First-principles data

Ag4CuCl5 in R3m, no. 160 by HSE06 -> calculated smallest direct gap 2.059 eV
LiTiRhPb in F-43m, no. 216, on the lattice of LiZrRhPb by PET-OMat-S (machine-learned potential) -> bulk modulus 82 GPa
CrTi2NbN4 in C2/m by PBEsol+DMFT -> largest lasting moment of a d shell in the paramagnet 0.847 μB, largest instantaneous moment of a d shell 1.924 μB, mass enhancement of the quasiparticles 1.732
Cr6IrRh in Pm-3, no. 200 by r2SCAN -> formation energy 0.2 eV/atom
Fe2Pd3Ni3 in Pm, no. 6, -1.5% biaxial strain in the (001) plane by PET-OMat-S (machine-learned potential) -> energy relative to the unstrained cell 5.830 meV/atom, mean in-plane stress, positive in tension -4.905 GPa
Mo2Cr2C3 in C2/m, no. 12 by r2SCAN -> lattice constant a 10.08 Å, lattice constant b 3.023 Å, lattice constant c 5.082 Å, density 7.438 g/cm³, mean distance to the nearest neighbour 1.996 Å, β of the conventional cell 106.9 °
CaNiO2 in P4/mmm by r2SCAN-L -> magnetic moment 0.1 μB/atom
HfCoSn in P-62m, no. 189 by r2SCAN -> density 11.60 g/cm³, mean distance to the nearest neighbour 2.662 Å, lattice constant a 7.066 Å, lattice constant c 3.536 Å, mean distance from the Hf site to its 11 nearest neighbours 2.917 Å
lithium gallium sulfide (LiGaS2) in Amm2, no. 38 by PBEsol -> energy relative to the I-42d order 130.7 meV/atom
Sr2SnS3 in C2/c, no. 15 by PBEsol -> formation energy -1.6 eV/atom
hcp Li in P63/mmc by HSE06 -> density of states within about 0.2 eV of the Fermi level 0.415 states/eV per atom, mean Fermi velocity 9.486 10⁵ m/s, shear modulus (Hill average) 5.63 GPa, Young's modulus (Hill average) 14.82 GPa, elastic constant C11 23.42 GPa, elastic constant C12 12.68 GPa [expt.: Li (bcc, Im-3m): shear modulus 4.23 GPa, Young's modulus 11.7 GPa]
WMn2Al in P4/mmm, no. 123 by PBEsol+DMFT -> largest lasting moment of a d shell in the paramagnet 0.450 μB, largest instantaneous moment of a d shell 1.927 μB, mass enhancement of the quasiparticles 1.510
ZrTa2WC4 in C2/m by SevenNet-l3i5 (machine-learned potential) -> shear modulus (Hill average) 128.1 GPa, Young's modulus (Hill average) 331.7 GPa, Poisson's ratio (Hill average) 0.295, longitudinal speed of sound in a polycrystal 5.984 km/s, transverse speed of sound in a polycrystal 3.227 km/s, elastic Debye temperature 474.3 K
C26H10F2N4S2 in P-1, at 4 GPa by HSE06+D3 -> calculated band gap 0.9 eV
WSnS2Se2 in R3m, no. 160 by LDA -> density of states within about 0.2 eV of the Fermi level 0.217 states/eV per atom
CaAg2Se4 in I41/a, at 3 GPa by r2SCAN -> volume 23 Å³/atom
ordered PuAs0.75P0.25 in Pm-3m, no. 221, +1% biaxial strain in the (001) plane by CHGNet 0.3.0 (machine-learned potential) -> energy relative to the unstrained cell 1.594 meV/atom, mean in-plane stress, positive in tension 1.105 GPa
Al7As4Sb3 in R3, no. 146 by r2SCAN -> volume 26 Å³/atom
LiLa2FeO6 in R-3, no. 148, +1.5% uniaxial strain along [0001], other dimensions held by mBJ (remark: not the ground state) -> magnetic moment 0.3 μB/atom
MgHg2ZnTe4 in P-4m2, -1% uniaxial strain along [001] by r2SCAN -> volume 33 Å³/atom
C16H12N8Se2 in P-1, no. 2 by SCAN0 -> calculated band gap 3.7 eV
CsRb3P2Br10 in Pmm2, no. 25, on the lattice of CsRb3P2Cl10 by PET-MAD-S 1.6 (machine-learned potential) -> shear modulus (Hill average) 11.95 GPa, Young's modulus (Hill average) 31.32 GPa, Poisson's ratio (Hill average) 0.311, longitudinal speed of sound in a polycrystal 3.228 km/s, transverse speed of sound in a polycrystal 1.691 km/s, elastic Debye temperature 179.1 K
TaPd3 in Pmmn, no. 59, on the lattice of TaNi3 by HISS -> calculated band gap 0.0 eV
RhCu5 in P2/m, no. 10 by r2SCAN -> density of states within about 0.2 eV of the Fermi level 0.475 states/eV per atom, spin polarisation near the Fermi level -9.53 %, shear modulus (Hill average) 59.76 GPa, Young's modulus (Hill average) 161.2 GPa, largest spin moment on one atom 0.370 μB, Poisson's ratio (Hill average) 0.349
C4H10N4O2 in P-1, no. 2, at 4 GPa by HSE06+D3 -> lattice constant a 4.862 Å, lattice constant b 7.488 Å, lattice constant c 8.482 Å, density 1.712 g/cm³, mean distance to the nearest neighbour 1.085 Å, shortest distance from N to its first shell of neighbours 1.007 Å [expt.: C4H10N4O2 (P-1): a = 5.112, b = 7.944, c = 9.247 Å (295 K, X-ray diffraction, on the paper's own axes)]
CaGeSeO6 in P312, no. 149 by TASK (remark: doubtful) -> hole mass (harmonic mean over directions) 5.727 m_e
HfFeBC in P4/nmm, no. 129 by PBEsol (remark: not the ground state) -> lattice constant a 3.289 Å, lattice constant c 7.616 Å, density 10.37 g/cm³, mean distance to the nearest neighbour 1.839 Å
delafossite PdCoO2, +1.5% shear strain between [1-100] and [0001] by optB86b-vdW -> density of states within about 0.2 eV of the Fermi level 0.167 states/eV per atom, mean Fermi velocity 5.119 10⁵ m/s
Sn7Si5 in Pm by PET-MAD-S 1.6 (machine-learned potential) -> bulk modulus 54 GPa
TiMnO3 in R3c, -1.6% biaxial strain in the (0001) plane by r2SCAN -> volume 10 Å³/atom [expt.: unstrained TiMnO3 (R-3): volume 10.89 Å³/atom (diffraction)]
SnSeTe in I212121 by PBEsol (remark: doubtful: it relaxed to a cell whose proportions differ from the given one's by over 8%) -> median energy of the optical transitions 2.940 eV
WTeO6 in P2/m, no. 10 by r2SCAN (remark: doubtful) -> hole mass (harmonic mean over directions) 1.602 m_e